Simulation summary

Q: What does r²SCAN give for CuGaSeS (I2_12_12_1, No. 24)?
A: The elastic shear modulus is 35 GPa and the modulus of elasticity is 92 GPa.

Task: estimate the band alignment in G0W0 (on r2SCAN's bands) result for the La2Zr2O7 pyrochlore(211) surface (remark: a learned potential puts a cut that couldn't be used 0.40 J/m² lower).
Answer: E_vac − E_VBM at the G0W0 level 6.77 eV and G0W0 electron affinity 0.76 eV

Task: estimate the r²SCAN result for Tl2Nb3Se6 (P-62m, No. 189).
Answer: average volume per atom 24.6 Å3/atom

Q: What does r²SCAN give for Ti6C3O2 (C2/m)?
A: The net magnetization is 0.00 μB/atom.

Q: What does RPBE give for the Ni2SbTe2(0001) surface (P6_3/mmc, No. 194) (slab: large)?
A: The *COOH adsorption energy ΔE from RPBE is 0.71 eV, the *HCOO adsorption energy ΔE from RPBE is 0.64 eV and the RPBE adsorption energy difference (COOH minus HCOO) is 0.07 eV.

Task: estimate the HSE result for huttonite (ThSiO4).
Answer: average volume per atom 12.4 Å3/atom
In the lab, it shows a volume of 12.38 Å³/atom (diffraction).

Task: estimate the r²SCAN result for Ag24Mg7VF48 (P-1).
Answer: mass per unit volume 5.83 g/cm³

Task: estimate the r2SCAN+rVV10 result for Al2BiSb (I-42d) (remark: with spin-orbit coupling).
Answer: energy above the convex hull of competing phases 34 meV per atom

Task: estimate the r2SCAN+U+rVV10 result for the Na3CuF6(11-23) surface (R-3, No. 148) (remark: may be polar).
Answer: specific surface energy 0.68 J m-2

Task: estimate the r²SCAN result for the Nd3Pd5Sn5(100) surface (C2/m, No. 12) (remark: on the Nd side of (100), O next to Nd, H to Nd, Pd and Sn).
Answer: adsorption energy ΔE_ads of H2O dissociated into neighboring fragments, calculated with r2SCAN -1.33 eV

Task: estimate the r²SCAN result for Mg2VN3 (Cmc2_1, No. 36).
Answer: mass per unit volume 3.27 g/cm³, energy above the convex hull of competing phases -116 meV per atom and atomisation energy per atom 4.90 eV/atom

Task: estimate the HSE06+D3 result for Bi2O2(TeO3) (Aem2, No. 39).
Answer: net magnetization 0.00 μB/atom